Calculated properties

According to MACE-MPA-0 (machine-learned potential), YLa3O6 (R-3) (-1% (0001) biaxial strain) has an elastic strain energy of 1.601 meV atom⁻¹ and an average in-plane stress (tensile positive) of -1.450 GPa. At the PBE+D3(BJ) level, MoSeTe (P63mc) (+0.5% (0001) biaxial strain) shows a lattice constant a of 3.403 angstrom, a length of lattice vector c of 13.14 angstrom, a ρ of 7.623 g/cm³, an avg. NN distance rNN of 2.600 angstrom, a smallest first-neighbour distance of tellurium of 2.714 angstrom and a maximum first-shell bond length around tellurium of 2.714 angstrom. According to DFT (LDA), AlZn2Li2Sb (R3m) (under uniaxial strain of +2% in the [0001] direction) has a lattice constant a of 4.325 angstrom, a length of lattice vector c of 19.63 angstrom, a ρ of 4.595 g/cm³, an avg. NN distance rNN of 2.616 angstrom, a smallest first-neighbour distance of lithium of 2.682 angstrom and a maximum first-shell bond length around lithium of 3.274 angstrom. At the GFN1-xTB (tight binding) level, SnSi2Ge3 (C222) shows a Voigt–Reuss–Hill shear modulus of 31.86 GPa and an isotropic Young's modulus in the Voigt–Reuss–Hill (VRH) scheme of 83.55 GPa. At the rev-vdW-DF2 level, ZrI4 (P-43m) (remark: without LO-TO splitting) shows an ω_max(Γ) of 244 1/cm. At the DFT (PBEsol) level, Pd6TaSc (P4/mmm) (under uniaxial strain of +3% in the [110] direction) shows an elastic strain energy of 9.862 meV atom⁻¹ and a uniaxial normal stress (compression negative) of 6.490 GPa. At the PET-OMat-S (machine-learned potential) level, Ga2In2NAs3 (Pm) shows a formation enthalpy of -0.09 eV atom⁻¹. At the AM05 level, quartz-type GeO2 shows a volume of 14.0 Å^3/atom. Measurements on it find a volume of 13.53 Å³/atom (diffraction). According to DFT (LDA), a 2D slab of GaInSe2 (+2% uniaxial strain along the shortest lattice vector) has a computed energy gap of 1.39 eV. According to DFT (PBEsol), PdPt3Fe12 (I4/mmm) (under uniaxial strain of -1% in the [001] direction) has a computed energy gap of 0.00 eV. According to DFT (PBEsol), antiperovskite SnCo3C (Pm-3m) has a volume of 11.0 Å^3/atom. According to PBE+D3, Be3Cd3SSe5 (P3m1) has a formation enthalpy of -0.61 eV atom⁻¹.